Simulation summary

Calculations on α-Sn [Fd-3m] with r2SCAN yield a cell volume per atom of 35.4 Å^3/atom. Measurements on it find a volume of 34.19 Å³/atom (diffraction).
With PBEsol, we obtain for WC-type MoP (+3% biaxial strain in the (10-10) plane) a cell volume per atom of 14.6 Å^3/atom. When unstrained MoP (P-6m2) is measured, the volume is 14.35 Å³/atom (diffraction).
Calculations on wurtzite ZnO [P63mc] (at 4 GPa) with PET-OMAD-S (machine-learned potential) yield a cell volume per atom of 11.5 Å^3/atom. As measured, ZnO (P63mc) at ambient pressure has a volume of 11.80 Å³/atom (diffraction).
Calculations on tetragonal rutile SnO<sub>2</sub> (at 3 GPa) with PBEsol yield a cell volume per atom of 12.1 Å^3/atom. In experiments on SnO2 (P42/mnm) at ambient pressure, the volume is 11.91 Å³/atom (diffraction).
With WC, we obtain for half-Heusler TiCoSb (-1.2% biaxial strain in the (001) plane) a cell volume per atom of 16.4 Å^3/atom.
With PBEsol, we obtain for PbSi3O8 [Immm] a cell volume per atom of 9.3 Å^3/atom.
Calculations on NaCl-type ScP with RPBE yield a cell volume per atom of 19.3 Å^3/atom. In the lab, it shows a volume of 18.74 Å³/atom (diffraction).
With r2SCAN, we obtain for fluorite-type PbF<sub>2</sub> (at 10 GPa) a cell volume per atom of 15.6 Å^3/atom. In the lab, PbF2 (Fm-3m) at ambient pressure shows a volume of 18.02 Å³/atom (diffraction).
Calculations on LaRu<sub>2</sub>Si<sub>2</sub> [No. 139] with optB88-vdW yield a cell volume per atom of 18.0 Å^3/atom.
With PBEsol, we obtain for AuIn<sub>2</sub> [No. 225] a cell volume per atom of 23.2 Å^3/atom. When AuIn2 (Fm-3m) is measured, the volume is 22.91 Å³/atom (diffraction).
Calculations on AlAs (at 8 GPa) with PBEsol yield a cell volume per atom of 20.8 Å^3/atom. Experiment gives AlAs (F-43m) at ambient pressure a volume of 22.67 Å³/atom (diffraction).
With PET-OMat-S (machine-learned potential), we obtain for TiMoC [No. 109] a cell volume per atom of 12.9 Å^3/atom.
Calculations on BaAlSiH [P3m1] with PBEsol yield a cell volume per atom of 20.3 Å^3/atom.
Calculations on D022 NbGa<sub>3</sub> (-0.75% biaxial strain in the (001) plane) with LDA yield a cell volume per atom of 14.9 Å^3/atom. Experimentally, unstrained NbGa3 (I4/mmm) has a volume of 15.69 Å³/atom (diffraction).
Calculations on ordered In<sub>0.25</sub>Ga<sub>0.25</sub>Al<sub>0.5</sub>N [No. 82] with LDA yield a cell volume per atom of 11.6 Å^3/atom.
With PBEsol, we obtain for TiN a cell volume per atom of 9.3 Å^3/atom. As measured, TiN (Fm-3m) has a volume of 9.49 Å³/atom (diffraction).
Calculations on CsCl-type RuTi with PET-OMat-S (machine-learned potential) yield a cell volume per atom of 14.6 Å^3/atom. Measurements on it find a volume of 14.42 Å³/atom (diffraction).
With PBE, we obtain for Cu a cell volume per atom of 12.1 Å^3/atom. As measured, Cu (Fm-3m) has a volume of 11.79 Å³/atom (293 K, diffraction).
Calculations on TaZrC<sub>2</sub> [No. 115] with r2SCAN yield a cell volume per atom of 15.1 Å^3/atom.
With PBEsol, we obtain for B2 AuZn [No. 221] a cell volume per atom of 15.3 Å^3/atom. When it is measured, the volume is 15.58 Å³/atom (diffraction).
With revTPSS, we obtain for InAl<sub>2</sub>P<sub>2</sub>As [No. 119] (+1.5% biaxial strain in the (001) plane) a cell volume per atom of 23.3 Å^3/atom.
Calculations on Au (+2% biaxial strain in the (001) plane) with PBEsol yield a cell volume per atom of 17.1 Å^3/atom. Experimentally, unstrained Au (Fm-3m) has a volume of 16.88 Å³/atom (293 K, diffraction).
With PET-OMAD-S (machine-learned potential), we obtain for beta-Li<sub>3</sub>Sb a cell volume per atom of 17.0 Å^3/atom. In experiments on Li3Sb (Fm-3m), the volume is 17.75 Å³/atom (diffraction).
Calculations on SnGe [F-43m] (-3% biaxial strain in the (001) plane) with WC yield a cell volume per atom of 27.6 Å^3/atom.